Simulation summary

r2SCAN run on orthorhombic Sc2AgAl3 in Fmmm finished: volume = 19 Å³/atom
r2SCAN run on tetragonal ZrTaV2Ge2 in P4mm finished: volume = 16 Å³/atom
r2SCAN run on orthorhombic Ca2Pd2Ga in Immm finished: volume = 22 Å³/atom
r2SCAN run on hexagonal Ca3AuGa3Sn2 in P-62m finished: volume = 23 Å³/atom
r2SCAN run on monoclinic Na2PbNpS4 in P2/m finished: volume = 24 Å³/atom
r2SCAN run on triclinic Li2(UO2)3(P2O7)2 in P-1 finished: volume = 14 Å³/atom
r2SCAN run on V12Pt3Si in Pmmm finished: volume = 13 Å³/atom
r2SCAN run on Ag2Cr2GeS6 in C2/m finished: volume = 21 Å³/atom
r2SCAN run on monoclinic Hf2PdPtSn2 in Pm finished: volume = 21 Å³/atom
r2SCAN run on orthorhombic Zn2PtO4 in Imma finished: volume = 11 Å³/atom
r2SCAN+rVV10 run on orthorhombic CsH2Te in Cmcm finished: volume = 27 Å³/atom
r2SCAN run on rhombohedral SrIrInSn in R3m finished: volume = 26 Å³/atom
r2SCAN+rVV10 run on monoclinic NaPb2CeS4 in P2/m finished: volume = 25 Å³/atom
r2SCAN+rVV10 run on C16H28N10O10Zn in P-1 finished: volume = 9 Å³/atom
r2SCAN+rVV10 run on orthorhombic ordered In1.5Ga0.5Bi in Pmc2_1 finished: volume = 28 Å³/atom
r2SCAN run on CuInGa in F-43m finished: volume = 18 Å³/atom
r2SCAN run on tetragonal Mn3Ni12Ag in P4/mmm finished: volume = 11 Å³/atom
r2SCAN+rVV10 run on CsMgPO4·6H2O in P63mc finished: volume = 10 Å³/atom [experimental value: volume = 9.78 Å³/atom (293 K, diffraction)]
r2SCAN run on PdF4 in Fdd2 finished: volume = 12 Å³/atom [experimental value: volume = 12.57 Å³/atom (diffraction)]
r2SCAN+rVV10 run on CsSrVSe4 in P21/m finished: volume = 32 Å³/atom
r2SCAN+rVV10 run on orthorhombic CsCe2Se5 in Cmcm finished: volume = 32 Å³/atom
r2SCAN+U+rVV10 run on trigonal CsAgFe2I8 in P-3 finished: volume = 39 Å³/atom
r2SCAN run on NbMo2 in Fmmm finished: volume = 16 Å³/atom
r2SCAN run on tetragonal ErRh2B2C in I4/mmm finished: volume = 12 Å³/atom
r2SCAN run on orthorhombic Ce2AcCuN4 in Cmcm finished: volume = 15 Å³/atom
r2SCAN run on cubic TaVCr4 in F-43m finished: volume = 13 Å³/atom
r2SCAN+U run on orthorhombic PrNiO3 finished: volume = 11 Å³/atom [experimental value: volume = 11.09 Å³/atom (diffraction)]
r2SCAN+U run on triclinic Mn8PoO16 in P-1 finished: volume = 11 Å³/atom
r2SCAN run on TlAl3(BO3)4 in R32 finished: volume = 9 Å³/atom
r2SCAN+rVV10 run on monoclinic Cs3Ce2ScS6 in C2/m finished: volume = 29 Å³/atom
r2SCAN+rVV10 run on monoclinic SrPtAuBi2 in P2_1/m finished: volume = 27 Å³/atom
r2SCAN run on trigonal In6GaSn2 in P-3m1 finished: volume = 26 Å³/atom